Calculated properties

With PBE, we obtain for Zr3AlC2 MAX phase (P63/mmc) a density of states within about 0.4 eV of the Fermi level of 0.304 states/eV per atom. Calculations on tetragonal SSeZn2 (P-4m2) (+1.5% equibiaxial strain in (110)) with WC yield a hole mass (harmonic mean over directions) of 0.264 m_e. Calculations on hexagonal intermetallic Mg2Lu (P6_3/mmc) with WC yield a volume of 24.5 Å³ per atom. With PET-OMAD-S (machine-learned potential), we obtain for In4P3As (R3m) a volume of 26.1 Å³ per atom. Calculations on tetragonal strontium nickel iron oxide (Sr3NiFe2O6) (P4/mmm) with SevenNet-l3i5 (machine-learned potential) yield a volume of 14.3 Å³ per atom. With SCAN, we obtain for rhombohedral indium scandium oxide (In3ScO6) (R3) a computed band gap of 2.48 eV. Calculations on monoclinic gallium aluminum oxide (GaAlO3) (Cm) (-2.25% equibiaxial strain in (100)) with PET-OMat-S+D3(BJ) (machine-learned potential) yield an energy relative to the unstrained cell of 9.245 meV/atom and a mean in-plane stress, positive in tension of -6.642 GPa. With PET-MAD-S 1.6 (machine-learned potential), we obtain for Sn7Ge3Si6 (Pm) (remark: without LO-TO splitting) a top optical phonon of 443 cm⁻¹. Calculations on 2H-silicon carbide (uniaxial strain ∥ [0001]: -1.5%, transverse dimensions constant) with PET-OMAD-S (machine-learned potential) yield an energy relative to the unstrained cell of 4.139 meV/atom and a uniaxial stress, positive in tension of -8.663 GPa. With r2SCAN, we obtain for orthorhombic yttrium copper titanium oxide (YCuTi2O6) (Pmn2_1) a volume of 11.0 Å³ per atom. Calculations on K5NaTe3 (P-62m) with PBEsol yield a hole mass (harmonic mean over directions) of 1.211 m_e. Calculations on monoclinic tantalum vanadium molybdenum silicide (TaVMoSi6) (P2) (external pressure of 6 GPa) with PBE yield a computed band gap of 0.00 eV. With SCAN, we obtain for orthorhombic molybdenum tin sulfide (Mo3SnS8) (Pmm2) (remark: doubtful: it includes the strain energy of another functional's geometry) an energy of formation of -0.59 eV per atom. With WC, we obtain for trigonal chromium molybdenum nitride (CrMoN2) (P-3m1) (+2.4% equibiaxial strain in (0001)) (remark: doubtful) a computed band gap of 0.00 eV. Calculations on Fe2GaAs (P21) (-1% biaxial strain in the (001) plane) with optB88-vdW yield a density of states within about 0.2 eV of the Fermi level of 0.999 states/eV per atom. Calculations on Ta3WO8 (P2/m) with LDA yield a volume of 11.2 Å³ per atom. Calculations on orthorhombic intermetallic HfFeAl (Amm2) with PBE yield a volume of 15.5 Å³ per atom. Calculations on Zr2TiMoSe8 (P2/m) with PBE+D3(BJ) yield an energy of formation of -1.01 eV per atom. Calculations on Cd5Zn5S2Te8 (Cm) (+1% biaxial strain in the (100) plane) with PBEsol yield a volume of 29.4 Å³ per atom. Calculations on triclinic MoOS3W (P1) with TPSS (remark: doubtful: the cells may differ in a second way, such as a distortion that only some of them made, so their differences needn't come from the stated change) yield a density of states within about 0.4 eV of the Fermi level of 0.329 states/eV per atom. Calculations on monoclinic indium gallium aluminum selenide (InGaAl2Se6) (Pm) (strained +4.5% in shear between [001] and [010]) with GW (G0W0 from PBEsol) yield a computed band gap of 1.84 eV. Calculations on trigonal intermetallic Au5PdSn6 (P-3m1) with PBEsol yield a density of states within about 0.4 eV of the Fermi level of 0.367 states/eV per atom. Calculations on wurtzite ZnO (P63mc) with rSCAN yield a volume of 11.8 Å³ per atom. When it is measured, the volume is 11.90 Å³/atom (293 K, diffraction). Calculations on Ni3Sb2O7 (Cmc21) with r2SCAN yield a largest spin moment on one atom of 1.650 μB. Calculations on monoclinic GeIn2O7Si (Cm) (biaxially strained by +2% in the (010) plane, cell otherwise fixed) with r2SCAN yield a mean electron mass of 0.30 electron masses. With r2SCAN+D3(BJ), we obtain for tetragonal sodium vanadium nitride (Na3V6N11) (P4bm) (-2% [100] uniaxial strain) a volume of 13.5 Å³ per atom. With PBE, we obtain for rhombohedral silver gold chloride (AgAuCl2) (R-3m) (remark: doubtful: it includes the strain energy of another functional's geometry) an energy of formation of -0.10 eV per atom. Calculations on rhombohedral barium lanthanum tantalum oxide (Ba2LaTaO6) (R-3) with HSE06@PBE yield a computed band gap of 5.35 eV. Calculations on orthorhombic CNTi2 (Pmm2) (+2.4% equibiaxial strain in (100)) with PBE yield a density of states within about 0.2 eV of the Fermi level of 0.762 states/eV per atom, a mean Fermi velocity of 2.141 10⁵ m/s, an energy relative to the unstrained cell of 17.76 meV/atom and a mean in-plane stress, positive in tension of 10.86 GPa. Calculations on orthorhombic Nb2O5 (niobium(V) oxide) (Pmmn) with r2SCAN yield a volume of 14.0 Å³ per atom. In experiments on Nb2O5 (C2/c), the volume is 11.91 Å³/atom (diffraction). Calculations on tetragonal BKN2Na2 (I4/mmm) with PBEsol yield a computed smallest direct gap of 2.279 eV. Calculations on monoclinic tantalum niobium oxide (TaNbO5) (Pm) (+1.2% equibiaxial strain in (001)) with PBEsol yield a lattice constant a of 3.884 Å, a lattice constant b of 3.898 Å, a lattice constant c of 6.744 Å, a density of 6.006 g/cm³, a mean distance to the nearest neighbour of 1.938 Å and a shortest distance from Ta to its first shell of neighbours of 1.927 Å.